First-principles data

LAK gives ordered GaP0.25As0.75 (#160) (-4.5% strain applied along the [0001] axis) a calculated electronic band gap of 0.95 eV. Measurements on GaP0.25As0.75 (alloy, F-43m) find a band gap of 1.72 eV (film, photoluminescence). HSE06 predicts that ZnAg2SiSe4 (#1) has a calculated electronic band gap of 1.41 eV. vdW-DF predicts that NaCu3O2 (sodium copper oxide) (#166) (at a pressure of 10 GPa) has a calculated electronic band gap of 1.39 eV. RPBE gives Ca2K2Cl5Br (#65) a calculated electronic band gap of 4.84 eV. HSE06@PBE gives Mg4GeSiO8 (P3m1) a calculated electronic band gap of 5.82 eV. HSE06@PBE gives a two-dimensional (2D) nanosheet of platinic oxide a calculated electronic band gap of 3.28 eV. PBE gives BAl3As4 (#38) (Amm2 site ordering) a calculated electronic band gap of 0.44 eV. PBE predicts that tantalum(IV) carbide (#189) (cell parameters taken from TaN) has a calculated electronic band gap of 0.00 eV. PBEsol gives WMoSi4 (P4/mmm) (+2% uniaxial strain along [110], other dimensions held) a calculated electronic band gap of 0.00 eV. PBEsol gives HfZr2TiO8 (hafnium zirconium titanium oxide) (#3) (P2-ordered, unlike-pair fraction 25%) a calculated electronic band gap of 2.98 eV. LAK predicts that CSi2N4 (P21/m) has a calculated electronic band gap of 2.70 eV. PBE+D2 predicts that Ga2NAs (#160) (cell parameters taken from Ga2NP) has a calculated electronic band gap of 0.00 eV.